Within r2SCAN meta-GGA, SrIrP in P213 is found to have a volume of 21 Å3/atom.
Ti5Sn3 in P63/mcm was studied in r2SCAN+rVV10, where its volume equals 19 Å3/atom. As measured, it has a volume of 19.13 Å³/atom (diffraction).
PrNdSb4 in C2/m was studied in rev-vdW-DF2, where its volume equals 29 Å3/atom.
Within r2SCAN meta-GGA, VFe2B4 in Immm is found to have a volume of 8 Å3/atom.
BaAgP in P63/mmc was studied in r2SCAN meta-GGA, where its volume equals 26 Å3/atom. When BaAgP (P63/mmc) is measured, the volume is 25.76 Å³/atom (diffraction).
thortveitite-type Mg2As2O7 was studied in r2SCAN meta-GGA, where its volume equals 12 Å3/atom. In experiments on Mg2As2O7 (C2/m), the volume is 11.77 Å³/atom (diffraction).
Ca2RuIrO6 in C2/m was studied in r2SCAN meta-GGA, where its volume equals 11 Å3/atom.
Within r2SCAN meta-GGA, Sr2ZrO4 in P42/ncm is found to have a volume of 15 Å3/atom.
Cd2ZnSe2S in Cmc21 was studied in r2SCAN+rVV10, where its volume equals 25 Å3/atom.
Within HSE06 hybrid DFT, Zn3Se2S in Cc is found to have a volume of 22 Å3/atom.
HgCd3Te4 in P-43m was studied in r2SCAN+rVV10, where its volume equals 35 Å3/atom.
Within r2SCAN meta-GGA, Ca2Ni2In in C2/c is found to have a volume of 21 Å3/atom.
Within r2SCAN meta-GGA, Sr2MnZn2As2O2 in I4/mmm is found to have a volume of 18 Å3/atom.
Within r2SCAN meta-GGA, CaSc3Ni8 in R3m is found to have a volume of 14 Å3/atom.
Within r2SCAN+rVV10, La3Bi7 in Cmmm is found to have a volume of 31 Å3/atom.
Within r2SCANh, Tb3AuO6 in P-1 is found to have a volume of 14 Å3/atom.
Within rev-vdW-DF2, Sc5Bi4Te in I4/m is found to have a volume of 26 Å3/atom.
KZnScTe3 in Cmcm was studied in r2SCAN meta-GGA, where its volume equals 31 Å3/atom.
Within r2SCAN meta-GGA, Lu2RuCu3Si4 in P-4m2 is found to have a volume of 15 Å3/atom.
Within r2SCAN meta-GGA, PtTe5 in P2/m is found to have a volume of 30 Å3/atom.
Within r2SCAN meta-GGA, Ruddlesden-Popper Sr3Cr2O7 is found to have a volume of 12 Å3/atom.
Within r2SCAN meta-GGA, Zr4Co2In3Sn2 in Pbam is found to have a volume of 20 Å3/atom.
Within r2SCAN meta-GGA, CaNd2ZrN4 in Fmm2 is found to have a volume of 16 Å3/atom.
KNb3O8 in Cmcm was studied in r2SCAN meta-GGA, where its volume equals 15 Å3/atom. When it is measured, the volume is 14.91 Å³/atom (diffraction).